Calculated properties

We ran DFT-r2SCAN on Ni2Mn8N9 [Cmmm] and found that its volume is 9 Å³ per atom.

When ordered Sr0.5Ca1.5BiO [Fmm2, #42] is calculated with rev-vdW-DF2, the net magnetic moment is 0.0 μB per atom.

In experiments on ZnI2O6 (P21), the bulk modulus is 21.6 GPa (powder, high-pressure X-ray diffraction). We ran r²SCAN+rVV10 on ZnI2O6 [P21/c, #14] and found that its bulk modulus is 35 GPa.

We ran r²SCAN+rVV10 on ZrPt2Se4 [I41/a, #88] and found that its computed least direct gap is 0.63 eV.

We ran DFT-r2SCAN on CoFe2 [P-3m1, #164] and found that its density is 8.24 g/cm³, its energy above competing phases is 49 meV/atom, its cohesive energy is 4.80 eV/atom and its states at Fermi level is 0.35 per eV per atom.

When TmHO [P21/c] is calculated with DFT-r2SCAN, the formation energy is -2.5 eV per atom.

We ran DFT-HSE06 on AlCdAsTe [R3m, #160] and found that its computed least direct gap is 1.09 eV, its density is 5.02 g/cm³ and its energy above competing phases is 124 meV/atom.

We ran DFT-r2SCAN on CuNb2 [P4/nmm, #129] and found that its volume is 16 Å³ per atom.

We ran DFT-r2SCAN on LuGdO3 [C2, #5] (remark: the magnetic order is undecided) and found that its largest atomic moment is 6.85 μB, its magnetisation is 0.00 T and its lead of parallel spins over the best other order is -2 meV per magnetic atom.

When Pd3Ni5O12 [R3, #146] is calculated with r²SCAN+U (remark: the magnetic order is undecided), the net magnetic moment is 0.0 μB per atom.

When the (111) face of Ru6Nb2B [Fm-3m, #225] is calculated with DFT-r2SCAN, the surface energy is 2.9 J/m².

We ran DFT-r2SCAN on AlMo2Ge3 [C2, #5] and found that its bulk modulus is 175 GPa.

When Ga4Au3NaS8 [C2, #5] is calculated with r²SCANh, the computed band gap is 2.0 eV.

When CoFe3Hf2 [R-3m, #166] is calculated with DFT-r2SCAN, the shear modulus is 87 GPa and the Young's modulus is 221 GPa.

Experimentally, SnO2 (P42/mnm) has an exciton binding energy of 0.033 eV (rutile, single crystal, 1.3 K, Rydberg of series n = 2 to 5, exciton absorption series). We ran the Bethe-Salpeter equation (on r²SCAN's bands) on rutile SnO2 [P42/mnm] and found that its binding energy of the lowest singlet exciton by the Bethe-Salpeter equation is 0.180 eV, its height of the lowest singlet exciton above the lowest triplet is 11.8 meV and its separation of the lowest singlet from the first that isn't dark is 180 meV.

When VGaSi [Cmcm] is calculated with r²SCAN+D4, with independent particles, the film's extinction coefficient k at 365 nm is 2.41 and the film's refractive index n at 365 nm is 3.66.

When BO [I-42d, #122] is calculated with DFT-r2SCAN, the density is 1.54 g/cm³, the energy above competing phases is 423 meV/atom and the cohesive energy is 6.21 eV/atom.

When Ba3BiFeTi3O12 [R3m] is calculated with PBEsol+U (remark: without LO-TO splitting), the highest zone-center phonon frequency is 762 cm⁻¹.

When Sn2Hf3Al2Ga2O16 [C2/m, #12] is calculated with DFT-PBEsol, the bulk modulus is 175 GPa.

We ran DFT-r2SCAN on BaC [C2/m] and found that its formation energy is -0.1 eV per atom.

When Co2HgO4 [Fd-3m, #227] is calculated with r²SCAN+U, the volume is 11 Å³ per atom.

We ran DFT-r2SCAN on the (110) face of SnZrTe3 [Fddd, #70] and found that its surface energy is 0.2 J/m².

When Ta2Ni12Mg7Li6O27 [P-3m1, #164] is calculated with r²SCAN+U, the net magnetic moment is 0.0 μB per atom.

When AlInTaY3Si4 [Pm, #6] is calculated with DFT-r2SCAN, the formation energy is -0.6 eV per atom.

When Ti2VC3 [Immm] is calculated with DFT-r2SCAN, the formation energy is -0.8 eV per atom.

We ran r²SCAN+rVV10 on In8As2Se9 [P3] and found that its bulk modulus is 24 GPa.

We ran DFT-r2SCAN on Th4Pr3N7 [R3, #146] and found that its least plasma energy over polarisations is 4.37 eV, its ratio of the second-greatest to the greatest of the three principal plasma energies is 1, its share of sunlight that a flat surface absorbs is 44 %, its transmittance of daylight through a film 10 nm thick is 87 %, its plasmonic quality −ε1/ε2 at 633 nm is 0.96 and its reflectance at 633 nm is 46 %.

When SiC (6H, P63mc) is measured, the hole mass is 1 m_e (single overall value). When SiC [Pbca, #61] (start: r²SCAN, carriers: holes) is calculated with G₀W₀@r²SCAN, with spin-orbit coupling where it matters, averaged at 300 K, over all directions, the mean hole mass by G0W0 is 1.13 mₑ.

We ran DFT-r2SCAN on Ti2YLaO5S2 [I4mm, #107] and found that its electronic permittivity by r2SCAN is 6.20.

When MgSi4C4 [R-3m, #166] is calculated with DFT-HSE06, the computed band gap is 2.4 eV.

Experiment gives Au3Rb2 (Immm) a volume of 28.51 Å³/atom (diffraction). When Au3Rb2 [Immm, #71] is calculated with DFT-r2SCAN, the volume is 29 Å³ per atom.

We ran r²SCAN+rVV10 on Sc3Au3Sb4 [I-43d] and found that its computed band gap is 0.6 eV.